Comparing methods with experiment: volume

orthorhombic AgF2
- calculated, LDA: 13.01 Å³/atom
- calculated, r²SCANh: 13.86 Å³/atom
- calculated, r2SCAN: 13.94 Å³/atom
- experiment: 13.80 Å³/atom (diffraction)

C24H10Br2F8N4 (P-1)
- calculated, r²SCAN+rVV10: 11.18 Å³/atom
- experiment: 11.85 Å³/atom (150 K, diffraction)

Pr3Si6N11 (P4bm)
- calculated, r2SCAN: 12.47 Å³/atom
- calculated, r²SCAN+rVV10: 12.38 Å³/atom
- experiment: 12.35 Å³/atom (diffraction)

YbH2 (Pnma)
- calculated, r2SCAN: 10.96 Å³/atom
- calculated, MACE-MPA-0+D3(BJ) (machine-learned potential): 10.76 Å³/atom
- calculated, PBE: 11.15 Å³/atom
- experiment: 11.78 Å³/atom (diffraction)
- experiment: 11.84 Å³/atom (diffraction)

BaZnPF (P4/nmm)
- calculated, r2SCAN: 20.36 Å³/atom
- calculated, PBE: 20.7 Å³/atom
- calculated, HSE06: 20.53 Å³/atom
- experiment: 20.42 Å³/atom (293 K, diffraction)

C7H14N4O5S (P1)
- calculated, r²SCAN+rVV10: 8.31 Å³/atom
- experiment: 8.71 Å³/atom (298 K, diffraction)

KMoO(P2O7) (P21/c)
- calculated, r²SCAN+U: 14.4 Å³/atom
- experiment: 14.26 Å³/atom (diffraction)

Pu(SO4)(TeO3) (P21/c)
- calculated, r²SCAN+rVV10: 13 Å³/atom
- experiment: 13.15 Å³/atom (100 K, diffraction)

NH4HCO3 (Pccn)
- calculated, r²SCAN+rVV10: 7.99 Å³/atom
- experiment: 8.49 Å³/atom (diffraction)

C14H19NO5 (P1)
- calculated, r²SCAN+rVV10: 8.75 Å³/atom
- experiment: 9.53 Å³/atom (296 K, diffraction)

Ba5Si3 (P4/ncc)
- calculated, r2SCAN: 37.51 Å³/atom
- experiment: 36.77 Å³/atom (diffraction)
- experiment: 36.84 Å³/atom (298 K, diffraction)

C6H14Cl4N4 (Pnnm)
- calculated, r²SCAN+rVV10: 10 Å³/atom
- experiment: 10.22 Å³/atom (150 K, diffraction)